| crystal | space group | theory | volume [Å³/atom] | experiment |
|---|---|---|---|---|
| trigonal Mo₂Si₂O₇ | P3̄1m | r2SCANh | 12.7 | - |
| trigonal KNbTe₂ | P31m | r2SCAN+rVV10 | 29.2 | - |
| tetragonal AgAl₃Sb₂Te₂ | P4̄m2 | r2SCAN+rVV10 | 29.8 | - |
| hexagonal WSi | P6̄m2 | DFT-r2SCAN | 14.9 | - |
| Tl2CuAsO4 | P21/c | r2SCAN+U | 18.5 | - |
| rhombohedral TiAs₂Se₂ | R3̄m | rev-vdW-DF2 | 22.0 | - |
| D019 Ti₃Ga | - | DFT-r2SCAN | 16.2 | volume = 16.54 Å³/atom (diffraction) |
| SrZn2Sb2 | C2/m | r2SCAN+rVV10 | 26.0 | SrZn2Sb2 (P-3m1): volume = 27.06 Å³/atom (diffraction) |